Formula & Symmetry & Case & experiment & Method & Remark & Calculated electronic band gap [eV] \\
\hline
BaAg₂ZrTe₄ & #35 & - & - & HSE06@PBE & - & 1.9 \\
C14 TiMn₂ & - & biaxially strained by -0.75% in the (0001) plane & - & DFT (r2SCAN) & - & 0.0 \\
WSe₂ & - & nanosheet & - & HSE03 & - & 1.8 \\
CuFeSe₂ & #156 & biaxially strained by -1.5% in the (0001) plane & - & DFT (PBEsol) & - & 0.0 \\
Pb₂TiSnO₆ & #123 & - & - & mBJ & - & 2.5 \\
tetragonal PbTiO₃ & #99 & - & - & GW (G₀W₀@PBE) & - & 3.2 \\
LuBiIn₂O₆ & #164 & - & - & HSEsol & - & 2.1 \\
Nowotny–Juza LiZnAs & - & - & band gap = 1.5 eV (direct) & DFT (PBE) & - & 0.5 \\
Ba2SrSn3O9 & P4/mmm & +3% biaxial strain in the (001) plane & - & HSE06@PBE & - & 2.2 \\
Ti3AlB & Pm-3m & -2.4% uniaxial strain along [110] & - & WC & - & 0.0 \\
AuCuSn₂ & #51 & +1.5% shear, axes [100] and [001] & - & DFT (PBEsol) & - & 0.0 \\
ZnSe2 & Pa-3 & on the lattice of CdSe2 & - & HSEsol & - & 1.4 \\
Cr₃Fe₃Sn₂ & #187 & ε_[0001] = +2%, uniaxial & - & WC & - & 0.0 \\
Ta₂Se₃S & - & nanosheet & - & HSE03 & - & 0.0 \\
In₂GaAlO₆ & #146 & biaxially strained by +4.5% in the (101̄0) plane, cell otherwise fixed & - & DFT (PBEsol) & - & 1.4 \\
MgSnGe₂O₄ & #107 & P = 1 GPa & - & r2SCAN0 & - & 2.5 \\
WSeS & #187 & ε_[112̄0] = -2.25%, uniaxial & WSeS (P3m1): optical gap = 1.9 eV (film, 1 layer, 0 K, photoluminescence) & LAK & - & 0.8 \\
beta-AgBiSe₂ & - & ε_[0001] = +3%, uniaxial & unstrained AgBiSe2 (P-3m1): band gap = 0.6 eV (at an unstated temperature) & DFT (PBE) & - & 0.3 \\
VTaO₄ & #115 & using the LuTaO₄ cell parameters & - & DFT (PBE) & - & 0.0 \\
Al₄P₃As & #160 & +6.75% shear, axes [11̄00] and [0001] & - & BLYP & - & 1.5 \\
SnGe4SiN8 & C2/m & +2.4% biaxial strain in the (010) plane & - & HSE06@PBE & - & 1.7 \\
GaInPSb & #25 & - & - & PBE0 & doubtful: the step to a band edge, which was taken from another method's bands, may not hold here & 0.0 \\
HfNbW₂Mo₂ & #44 & using the HfZrW₂Mo₂ cell parameters & - & DFT (r2SCAN) & - & 0.0 \\
AuSe2NbO7 & Cmcm & - & - & hybrid DFT (HSE06) & - & 1.9 \\
ZnHgSeTe & #25 & - & - & DFT (PBEsol) & - & 0.0 \\
bct Sn & #139 & - & Sn (α): band gap = 0.0 eV (0 K, direct) & LAK & - & 0.0 \\
WTi₂V₂C₅ & #160 & - & - & DFT (PBEsol) & - & 0.0 \\
Al₂NP & #115 & using the Ga₂NP cell parameters & - & DFT-LDA & - & 1.1 \\
CuBiNF & #160 & - & - & DFT-LDA & doubtful: so small a gap may close between the k-points & 0.0 \\
Li₃W₄O₁₂ & #229 & - & - & DFT (r2SCAN) & - & 0.0 \\
diopside (CaMgSi2O6) & C2/c & - & - & PBEsol+D3(BJ) & - & 5.1 \\
Sn₂PtS₄Se₂ & #156 & P = 2 GPa & - & DFT (r2SCAN) & - & 0.2 \\